Calculated properties

Compound; Functional; Result; measured
orthorhombic lithium thiogallate; optB86b-vdW; "unit-cell edge length a 6.543 angstrom; unit-cell parameter b 7.851 angstrom; unit cell dimension c 6.254 angstrom"; a = 6.519, b = 7.872, c = 6.238 Å (diffraction, on the paper's own axes)
wolframite-type magnesium tungstate; r2SCAN meta-GGA; formation energy per atom -2.6 eV/atom; formation enthalpy -1515.9 kJ/mol (monoclinic, 298.15 K)